Computed values

Q: What does HSE06+BSE give for AlSF [P3m1]?
A: The lowest direct exciton binding energy is 1.057 eV, the lowest bright exciton energy is 5.000 eV and the index of refraction n at a wavelength of 589 nm accounting for electron-hole attraction is 2.016.

Task: estimate the DFT (PBEsol) result for the (001) surface of CaCrO3 [Pnma] (5.2 Å film) (remark: not the ground state).
Answer: work function Φ 4.26 eV

Q: What does hybrid DFT (HSE06) give for the (100) surface of Rb3AuI2 [I4/mmm] (7.6 Å film)?
A: The calculated energy gap is 3.04 eV.

Q: What does rVV10 give for Hf3S3Se2Te [P3m1] (remark: doubtful)?
A: The density of states within about 0.4 eV of the Fermi energy is 0.197 states/eV per atom.

Q: What does DFT-LDA give for a neutral sulfur-on-selenium antisite (S_Se) (site 2 of 4) in Mg₃Cd₃S₂Se₄ [Cm] (36-atom cell, from the pure elements) (remark: doubtful: it includes the strain energy of another functional's geometry)?
A: The ΔEf is -0.32 eV.

Task: estimate the MACE-MPA-0 (machine-learned potential) result for Ta2CuCo3Al3 [Amm2].
Answer: ΔHf -0.30 eV per atom

Q: What does SevenNet-0 (machine-learned potential) give for Ta substituting for Ti (site 1 of 2) in Ti4AlSiC2 [P-6m2] (1 in 16)?
A: The substitutional energy is 0.17 eV.

Q: What does SevenNet-l3i5 (machine-learned potential) give for the neutral platinum self-interstitial (Ptᵢ) in Ca₄Pt₃ [R3̄m] (28-atom cell, Pt-rich)?
A: The ΔEf is -1.26 eV.

Task: estimate the PET-MAD-S 1.6+D3(BJ) (machine-learned potential) result for In3GaAsPSb2 [Amm2].
Answer: polycrystalline shear modulus in the Voigt-Reuss-Hill approximation 25.05 GPa, VRH-averaged elastic modulus E 64.95 GPa, maximum phonon frequency at Γ (simulation cell) 286.2 cm^-1, In₃GaAs₂Sb₂–In₃GaP₂Sb₂ mixing energy (Amm2 endmembers as reference) 12.19 meV/atom, ν (Hill average) 0.296 and empirically estimated Vickers hardness 3.783 GPa

Q: What does DFT (PBEsol) give for Zn₈S₆TeSe [Pm]?
A: The strong-absorption onset (α = 10 μm⁻¹) is 3.120 eV, the power reflection coefficient at 589 nm is 23.79 %, the refractive index at 589 nm is 2.901, the extinction coefficient at 589 nm is 0.098, the refractive index at 193 nm is 1.970 and the extinction coefficient at 193 nm is 2.360.

Task: estimate the PET-OMAD-S (machine-learned potential) result for W₂Mo₄AlGa [Pmmm].
Answer: speed of sound (shear waves, polycrystal) 3.293 km s⁻¹ and θD from elastic constants 442.9 K

Task: estimate the r²SCAN+D3(BJ) result for a sheet of AsSe2 [C2/m] (3 layers).
Answer: energy of cleavage 0.40 J m⁻²

Task: estimate the hybrid DFT (HSE06) result for the (1 0 0) BaPd₂Ga surface [Pmmn] (8.7 Å film).
Answer: calculated energy gap 0.00 eV

Task: estimate the HISS result for the (112̄0) scandium(III) telluride surface [R3̄] (10.6 Å film).
Answer: CBM depth below vacuum 4.67 eV

Q: What does DFT (r2SCAN) give for a (10-10) film of Sr3PdSn3Bi2 (about 14 Å thick (on the ordered crystal's own axes))?
A: The calculated energy gap is 0.00 eV.

Task: estimate the DFT (PBEsol) result for zinc tin antimonide [I4̄2d].
Answer: volume 31.1 A^3/atom

Task: estimate the TPSS result for lonsdaleite (carbon) [P6₃/mmc].
Answer: calculated energy gap 3.34 eV
As measured, C (diamond, Fd-3m) has a band gap of 5.5 eV (300 K).

Task: estimate the DFT (PBEsol) result for the (1 0 0) HfTaN surface [P4/nmm] (4.9 Å film).
Answer: E_surf 2.75 J m⁻²

Q: What does MS-B86bl give for O substituting for C in Ta2GaC MAX phase [P63/mmc] (1 in 8) (remark: doubtful: it includes the strain energy of another functional's geometry)?
A: The substitutional energy is 0.11 eV.

Task: estimate the DD-r²SCANH result for molybdenum trioxide-II [P2₁/m].
Answer: calculated maximum gap around the Fermi energy 3.612 eV and calculated ε(lowest unoccupied) − ε(highest occupied) 3.612 eV
As measured, MoO3 (orthorhombic alpha-MoO3, Pnma) has a band gap of 3.2 eV.

Q: What does DFT (PBEsol) give for a free-standing 2D crystal of HfZr₃S₈?
A: The CBM depth below vacuum is 5.35 eV.

Q: What does PET-OMat-S (machine-learned potential) give for FeCo₈Ni₃ [P3̄1m]?
A: The K0 is 157 GPa.

Q: What does DFT (r2SCAN) give for a molybdenum atom occupying a vanadium lattice site (Mo_V) (next to 4 Al and 8 V) in V₅Al₃ [C2/m] (1 in 20)?
A: The unit-cell parameter a is 5.208 angstrom, the lattice constant b is 5.208 angstrom, the c-axis lattice parameter is 8.645 angstrom, the average bond length at the dopant site (12 nearest neighbors) is 2.739 angstrom and the relative change in volume per atom is 0.487 %.

Q: What does r²SCAN+rVV10 give for a sodium atom occupying an indium lattice site (Na_In) in chalcopyrite silver indium selenide [I4̄2d] (1 in 8)?
A: The substitutional energy is 1.23 eV.

Task: estimate the DFT-LDA result for In5GaP4Sb2 [Pm].
Answer: calculated ε(lowest unoccupied) − ε(highest occupied) 0.000 eV

Task: estimate the vdW-DF-cx result for the (1 1 1) Ir₆Al₂B surface [Fm3̄m] (13.6 Å film).
Answer: density of states within about 0.2 eV of the Fermi energy 0.663 states/eV per atom

Q: What does DFT (PBEsol) give for RbInPo [Cmcm]?
A: The density of states within about 0.2 eV of the Fermi energy is 0.104 states/eV per atom.

Task: estimate the r²SCAN+SOC result for a neutral B interstitial in Hf4Zr3N8 [C2/m] (30-atom cell).
Answer: density of states within about 0.4 eV of the Fermi energy 0.251 states/eV per atom

Q: What does DFT (r2SCAN) give for the (0 1 0) monoclinic wolframite-type copper tungstate surface [P2/c] (11.0 Å film) (remark: not the ground state)?
A: The E_vac − E_VBM is 7.67 eV.

Task: estimate the hybrid DFT (HSE06) result for HfCuGeSi [P4/nmm] (remark: doubtful: it includes the strain energy of another functional's geometry).
Answer: ΔHf -0.46 eV per atom

Task: estimate the DFT-LDA result for the neutral silver self-interstitial (Agᵢ) in Ag₄GaSn [C2/m] (24-atom cell, from the pure elements) (remark: doubtful: it includes the strain energy of another functional's geometry).
Answer: ΔEf 0.28 eV

Task: estimate the OFR2 result for a lead atom occupying a tantalum lattice site (Pb_Ta) in TiTaW₆ [P4/mmm] (1 in 4).
Answer: density of states within about 0.4 eV of the Fermi energy 0.619 states/eV per atom